{"compound": "PbSi5Ge6", "space_group": "P3m1", "system": "uniaxial strain ε = -2% along [0001]", "method": "DFT (PBE)", "mean transverse normal strain [%]": 0.453}
{"compound": "HfTi2IrSi4", "space_group": "Pm", "system": "-1.5% biaxial strain in the (001) plane", "method": "DFT (PBEsol)", "unit cell dimension a [angstrom]": 4.902, "b-axis lattice constant [angstrom]": 3.723, "cell parameter along the c axis [angstrom]": 6.407, "volumetric mass density [g cm⁻³]": 8.221, "nearest-neighbor distance averaged over all atoms [angstrom]": 2.470, "shortest Ti–neighbor distance in the first coordination shell [angstrom]": 2.498}
{"compound": "Cs4TlF5", "space_group": "C2/m", "method": "SevenNet-l3i5 (machine-learned potential)", "lowest Γ-point phonon frequency excluding acoustic modes (imaginary reported as negative) [cm^-1]": -49.95}
{"compound": "GeBi2Se2Te2", "space_group": "R3m", "method": "DFT-LDA", "mean atomic volume [Å^3/atom]": 28.2}
{"compound": "TaTi2VSi4", "space_group": "Pmm2", "method": "LAK", "remark": "doubtful: the k-mesh, or the interpolation on it, may be too coarse", "DOS within ~0.2 eV of E_F [states/eV per atom]": 0.492}
{"compound": "Li2TiF6", "space_group": "P42/mnm", "system": "on the lattice of Li2MnF6", "method": "PET-OMat-S+D3(BJ) (machine-learned potential)", "c44 [GPa]": 33.77, "Poisson's ratio ν_H in the Hill approximation": 0.283, "polycrystalline longitudinal sound velocity [km/s]": 5.946, "v_t (polycrystal) [km/s]": 3.271, "Debye temperature from elastic constants [K]": 497.2}
{"compound": "MnGa4", "space_group": "Im-3m", "experiment": "ordered moment = 0.8 μB (cubic PtHg4 type, for Mn, 1.5 K, neutron powder diffraction)", "method": "LDA (VWN)", "maximum local spin moment [Bohr magnetons]": 0.863}
{"compound": "Ge2TiSnO6", "space_group": "R3m", "method": "DFT (PBEsol)", "hole effective mass m_h* harmonically averaged over directions [m_e]": 2.054}
{"compound": "Ta3Zr3Sb2", "space_group": "Pmm2", "system": "on the lattice of Ta3Nb3Sb2", "method": "DFT (PBE)", "DOS within ~0.2 eV of E_F [states/eV per atom]": 1.153}
{"compound": "Ga5P2As3", "space_group": "I-4m2", "system": "uniaxial strain ε = -0.5% along [100]", "method": "DFT (PBE)", "cell parameter along the c axis [angstrom]": 28.29, "volumetric mass density [g cm⁻³]": 4.696, "nearest-neighbor distance averaged over all atoms [angstrom]": 2.436, "shortest Ga–neighbor distance in the first coordination shell [angstrom]": 2.404, "longest Ga bond length in the first coordination shell [angstrom]": 2.472, "mean transverse normal strain [%]": 0.106}
{"compound": "HfSnO4", "space_group": "Cmmm", "system": "at a pressure of 2.5 GPa", "method": "WC", "calculated E_gap [eV]": 2.39}
{"compound": "SnSi5Ge6", "space_group": "C2", "system": "-2% biaxial strain in the (010) plane", "method": "HSE06@PBE", "remark": "doubtful: the step to a band edge, which was taken from another method's bands, may not hold here", "calculated E_gap [eV]": 0.74}
{"compound": "Fe3CoPt3", "space_group": "Cm", "method": "DFT-LDA", "calculated E_gap [eV]": 0.00}
{"compound": "Hf4PtZn", "space_group": "C2/m", "method": "DFT-LDA", "mean first-shell distance ⟨R⟩ for the Hf site [angstrom]": 3.064}
{"compound": "Si3Ge3N8", "space_group": "Pm", "system": "-0.75% biaxial strain in the (001) plane", "method": "PBE0@PBE", "calculated E_gap [eV]": 5.63}
{"compound": "LaCuOSe (lanthanum copper oxyselenide)", "space_group": "P4/nmm", "system": "under biaxial strain of -2.4% in the (001) plane, other dimensions fixed", "experiment": "unstrained LaCuOSe (P4/nmm): band gap = 2.82 eV", "method": "WC", "calculated E_gap [eV]": 1.40}
{"compound": "InGa2AlSb4", "space_group": "P1", "system": "ordering with P1 symmetry, 67% of pairs unlike", "method": "rSCAN", "remark": "doubtful: it includes the strain energy of another functional's geometry", "E_form [eV per atom]": -0.23}
{"compound": "Sc2TaBiN4", "space_group": "P-6m2", "system": "uniaxial strain ε = +3% along [1-100]", "method": "DFT (PBE)", "mean transverse normal strain [%]": -0.705}
{"compound": "wurtzite silicon carbide", "system": "input structure: wurtzite (B4)", "experiment": "volume = 10.34 Å³/atom (diffraction)", "method": "WC", "mean atomic volume [Å^3/atom]": 10.4}
{"compound": "AgAuRe2O8", "space_group": "I-4", "method": "r2SCAN meta-GGA", "mean atomic volume [Å^3/atom]": 14.0}
{"compound": "CuAgAl2Se4", "space_group": "I-4", "system": "under biaxial strain of +1% in the (001) plane", "method": "PBEsol+D3(BJ)", "calculated minimum direct energy gap [eV]": 0.845}
{"compound": "SnGe", "space_group": "C2/m", "method": "DFT (PBEsol)", "unit cell dimension a [angstrom]": 6.178, "b-axis lattice constant [angstrom]": 5.544, "cell parameter along the c axis [angstrom]": 5.968, "volumetric mass density [g cm⁻³]": 7.041, "nearest-neighbor distance averaged over all atoms [angstrom]": 2.735, "β angle of the conventional unit cell [°]": 118.0}
{"compound": "hcp Ni", "space_group": "P63/mmc", "system": "spins alternating (0001) planes", "experiment": "Ni (Fm-3m): ordered moment = 0.6 μB (for Ni, reduced to saturation at 0 K)", "method": "DFT (PBE)", "maximum local spin moment [Bohr magnetons]": 0.126}
{"compound": "fluorite-type PtSn2", "space_group": "Fm-3m", "experiment": "volume = 22.25 Å³/atom (diffraction)", "method": "MACE-MPA-0 (machine-learned potential)", "mean atomic volume [Å^3/atom]": 23.5}